Computed values

At the r²SCANh level, hexagonal Nd3Ni13B2 in P6/mmm (remark: 4f moments left out) shows a spin moment of Ni of 0.68 μB. Experiment gives LiCa3OsO6 (R-3c) a = 9.274, c = 10.78 Å (290 K, diffraction). According to PBE+D3, rhombohedral LiCa3OsO6 in R-3c has a lattice constant a of 9.236 Å and a lattice constant c of 10.711 Å. In experiments on PbMoO4 (I41/a), the highest zone-centre phonon is 866 cm⁻¹ (powder, Raman). At the DFT-LDA level, wulfenite (lead molybdate) in I4_1/a (remark: without LO-TO splitting) shows a top optical phonon of 876 cm⁻¹. In the lab, LiNbO3 (R3c) shows a volume of 10.61 Å³/atom (293 K, diffraction). According to r²SCANh, ferroelectric lithium niobate in R3c has a volume of 10 Å³ per atom. According to vdW-DF3-opt2, ZnSb2O6 in P42/mnm has an energy of formation of -1.5 eV per atom. As measured, Sr2Nb2O7 (Cmc21) has a = 3.933, b = 26.726, c = 5.683 Å (on the paper's own axes). At the r²SCAN+D3 level, layered perovskite strontium pyroniobate in Cmc2_1 shows a lattice constant a of 3.956 Å, a lattice constant b of 26.676 Å and a lattice constant c of 5.713 Å. According to RPBE, monoclinic K2CuGa3Se6 in C2/c has a calculated least direct gap of 1.00 eV. At the vdW-DF3-opt2 level, tetragonal YAu2 in I4/mmm shows a volume of 21 Å³ per atom. At the HSE06, corrected for spin-orbit coupling level, monoclinic RbBiGeS4 in P2_1/c shows a calculated least direct gap of 2.57 eV. Experiment gives Pb7Bi4Se13 (C2/m) an optical gap of 0.23 eV (at an unstated temperature, by diffuse reflectance). At the CAM-B3LYP level, monoclinic Pb7Bi4Se13 in C2/m (at the r2SCAN+rVV10 geometry) shows a calculated least direct gap of 3.17 eV. Experimentally, UO2 (Fm-3m) has a band gap of 2.1 eV (fluorite (cubic), single crystal, spectroscopic ellipsometry). At the r²SCAN0 level, fluorite uranium dioxide (based on the r²SCAN + U crystal structure) shows a calculated band gap of 3.8 eV. In the lab, ErVO4 (I41/amd) shows a bulk modulus of 134 GPa (single crystal, single-crystal XRD in helium). According to r²SCAN+D3, zircon-type erbium orthovanadate has a bulk modulus of 154 GPa. As measured, Y2Mo4O15 (P21/c) has a = 6.811, b = 9.583, c = 10.512 Å (monoclinic, single crystal, 293 K, single-crystal X-ray diffraction, on the paper's own axes). According to r²SCAN0, monoclinic Y2Mo4O15 in P2_1/c has a lattice constant a of 6.791 Å, a lattice constant b of 9.551 Å, a lattice constant c of 10.546 Å and a cell angle β of 105.28 degrees. Measurements on NaNO2 (Imm2) find a highest zone-centre phonon of 1320 cm⁻¹ (ferroelectric, 298 K, A1 internal mode nu1, only TO modes listed). According to GGA-PBE, orthorhombic NaNO2 (sodium nitrite) in Imm2 (remark: without LO-TO splitting) has a top optical phonon of 1314 cm⁻¹. Measurements on LuN (Fm-3m) find a = 4.76 Å (powder). At the B3LYP level, LuN in Fm-3m shows a lattice constant a of 4.797 Å. According to BLYP, spinel ZnCr2Se4 has a volume of 22 Å³ per atom.